Simulation summary

We ran PET-OMAD-S (machine-learned potential) on wurtzite BP and found that its C<sub>44</sub> is 117.6 GPa, its ν (Hill average) is 0.170, its Vickers hardness (empirical model) is 20.77 GPa, its longitudinal sound velocity v<sub>l</sub> (polycrystalline) is 10.73 km/s, its polycrystalline shear wave velocity is 6.769 km/s and its Debye temperature from elastic wave velocities is 981.0 K. Experiment gives BP (F-43m) a Poisson's ratio of 0.19, a Vickers hardness of 33 GPa (indentation) and a Debye temperature of 985 K.

We ran PBE+D3(BJ) on ordered MoS<sub>1.75</sub>Se<sub>0.25</sub> [Pm] (-1.5% biaxial strain in the (001) plane) and found that its mean atomic volume is 17 Å³ per atom.

We ran DFT-PBEsol on cubic perovskite SrCoO<sub>3</sub> [Pm-3m] (-1% biaxial strain in the (111) plane) and found that its magnetic moment is 0.5 μB per atom. In experiments on unstrained SrCoO3 (cubic perovskite, Pm-3m), the saturation moment per atom is 0.5 μB.

We ran DFT-PBE on Mg<sub>3</sub>SeTe<sub>2</sub> [P3m1] and found that its Debye temperature from elastic wave velocities is 205.9 K.

When Ni3Fe [R-3m] (+1% biaxial strain in the (11-20) plane) is calculated with DFT-PBEsol, the length of lattice vector c is 24.42 Å, the density ρ is 8.999 g cm⁻³, the average distance from each atom to its closest neighbor is 2.443 Å, the d<sub>min</sub>(Fe–first shell) is 2.443 Å, the longest Fe–X distance (X = first-shell neighbor) is 2.488 Å and the out-of-plane strain normal to (11-20) is -0.686 %.

When PbFe<sub>2</sub>O<sub>4</sub> [Cc] (+0.75% shear strain between [010] and [001]) is calculated with DFT (LDA), the magnetic moment is 0.0 μB per atom.

We ran hybrid DFT (HSE06) on Ba<sub>2</sub>HfVO<sub>6</sub> [P4/mmm] and found that its magnetic moment is 0.1 μB per atom.

When Ti4S2Se3Te3 [P3m1] (on the lattice of Mo4S2Se3Te3) is calculated with DFT-PBE (remark: doubtful), the electronic density of states near the Fermi level (within about 0.4 eV) is 0.712 states/eV per atom.